Ta2NbSi6 (C222, no. 21), +1% (001) biaxial strain by WC (remark: doubtful: the average over energy may be far from the value at the Fermi level itself, and can even change the other way) -> density of states within about 0.2 eV of the Fermi energy 0.362 states/eV per atom
cubic perovskite SrNbO3 (Pm-3m, no. 221) by DFT-PBE -> volume 13.4 A^3/atom [experimental value: SrNbO3 (Pnma): volume = 13.07 Å³/atom (diffraction)]
CdSnO3 (R32, no. 155) by PBE+D3 (remark: doubtful: it includes the strain energy of another functional's geometry) -> formation enthalpy -1.56 eV/atom
Cu2CdSnO4 (P-3m1), at 4 GPa by PBE+U+D3(BJ) -> total magnetic moment per atom 0.00 μB per atom
Mg2PbSbBr3 (P4/mmm, no. 123), pressure: 0.5 GPa by DFT (LDA) -> density of states within about 0.2 eV of the Fermi energy 0.138 states/eV per atom
In3GaAl2Sb6 (Cm, no. 8), [100] axis strained uniaxially by +1.2% by DFT-PBEsol -> strain energy per atom 1.045 meV per atom, uniaxial stress (+ tensile, − compressive) 0.862 GPa
VN (P63mc, no. 186), +1% (0001) biaxial strain by DFT-PBE -> calculated energy band gap 0.00 eV [experimental value: unstrained VN (NaCl type, Fm-3m): band gap = 0 eV (a metal, no gap)]
W4GaAlC2 (P-6m2, no. 187) by SCAN -> density of states within about 0.2 eV of the Fermi energy 0.519 states/eV per atom
ordered Si0.5Ge0.5 (Cm, no. 8), [010] axis strained uniaxially by -1.2% by CHGNet 0.3.0 (machine-learned potential) -> strain energy per atom 0.483 meV per atom, uniaxial stress (+ tensile, − compressive) -0.545 GPa
TaWN2 (Pmm2), on the lattice of VWN2 by DFT-PBEsol -> density of states within about 0.2 eV of the Fermi energy 0.336 states/eV per atom
YIn4N5 (I4/mmm, no. 139) by DFT (r2SCAN) -> formation enthalpy -0.33 eV/atom
orthorhombic RuB2 by PET-MAD-S 1.6 (machine-learned potential) -> wavenumber of the lowest-lying optical phonon at the Brillouin zone centre (negative if imaginary) 133.5 cm^-1
Na2HgI4 (I-4, no. 82), lattice parameters set to Ag2HgI4 values by revPBE+D3(BJ) -> calculated minimum direct band gap 2.396 eV
BaMn2Ge2O8 (P-1, no. 2) by PBE+U -> maximum site-projected spin moment 3.840 μ_B
In2GaAlS6 (Cm, no. 8), +3% (010) biaxial strain by DFT-PBEsol -> longest In bond length in the first coordination shell 2.961 Å, strain perpendicular to the (010) plane -0.809 %
In2Ga3Al3N8 (Pm, no. 6), +1% (100) biaxial strain by DFT-PBEsol -> volume 12.1 A^3/atom
Cd3SeTe2 (Immm, no. 71) by PET-OMat-S (machine-learned potential) -> volume 27.2 A^3/atom
ordered Ge0.2Si0.8 (R-3m, no. 166), under uniaxial strain of +1.5% in the [1-100] direction, other dimensions fixed by GFN1-xTB (tight binding) -> strain energy per atom 2.272 meV per atom, uniaxial stress (+ tensile, − compressive) 2.119 GPa
Cu2CoAl (P-3m1, no. 164), [0001] axis strained uniaxially by +0.75% by DFT-PBE -> unit-cell parameter a 2.626 Å, unit-cell parameter c 8.434 Å, theoretical density 7.023 g/cm³, average nearest-neighbor distance 2.586 Å, shortest Co–neighbor distance in the first coordination shell 2.575 Å, longest Co bond length in the first coordination shell 2.626 Å
alpha-Ga2O3 (R-3c, no. 167) by PBE+D4 (remark: doubtful: it includes the strain energy of another functional's geometry) -> energy relative to the C2/m phase 8.93 meV per atom
WSnO4 (P4/mmm, no. 123) by MACE-MPA-0 (machine-learned potential) -> Voigt–Reuss–Hill shear modulus 92.08 GPa, isotropic Young's modulus in the Voigt–Reuss–Hill (VRH) scheme 247.6 GPa, Poisson's ratio (Hill) 0.344, polycrystalline longitudinal elastic wave velocity v_l 6.412 km s⁻¹, transverse sound velocity v_t of the polycrystalline aggregate 3.125 km s⁻¹, Debye temperature derived from elastic moduli 473.5 K
ordered Ga0.5Al0.5N (R-3m, no. 166), +1% (0001) biaxial strain by DFT-PBEsol -> strain energy per atom 3.373 meV per atom, mean in-plane stress σ_∥ (positive = tensile) 6.184 GPa
baddeleyite-type TiO2 (P21/c), -0.5% biaxial strain in the (010) plane by DFT-PBEsol -> longest Ti bond length in the first coordination shell 2.163 Å, strain perpendicular to the (010) plane 0.363 %
Mn2IrPd (C2/m) by DFT-PBEsol -> density of states within about 0.4 eV of the Fermi energy 0.995 states/eV per atom, maximum site-projected spin moment 3.006 μ_B